First-principles data

Q: What does r2SCAN+D3(BJ) give for ordered Ga1.5Al0.5O3 (Cm) ((100) in-plane biaxial strain of -2.4%)?
A: The computed bandgap energy is 3.32 eV.
In experiments on Ga1.5Al0.5O3 (alloy, monoclinic beta, C2/m), the band gap is 5.15 eV (film, XPS energy loss onset).

Task: estimate the SevenNet-l3i5 (machine-learned potential) result for the Au-Cu-Sn compound AuCuSn8 (C222).
Answer: cell volume per atom 25.5 Å^3/atom

Q: What does LDA give for Ge2Ga2Te5 (P-3m1) (remark: doubtful: it includes the strain energy of another functional's geometry)?
A: The formation energy per atom is -0.08 eV per atom.

Task: estimate the PET-OMat-S (machine-learned potential) result for ordered Sn0.125Si0.375Ge0.5 (P-43m).
Answer: cell volume per atom 23.7 Å^3/atom

Task: estimate the HSE06@PBE result for ordered Ga0.5Al0.5As (P3m1).
Answer: computed bandgap energy 1.49 eV

Task: estimate the HSE06 result for the chromium silicide CrSi2 (P6_422).
Answer: computed smallest valence-to-conduction band gap at the same k-point 1.592 eV
When it is measured, the smallest direct gap is 0.67 eV (optical absorption).

Task: estimate the PBEsol result for ilmenite-type LiAsO3.
Answer: electron effective mass 0.53 mₑ

Task: estimate the PBEsol result for the Cr-Ga compound Cr2Ga (I4/mmm).
Answer: computed bandgap energy 0.00 eV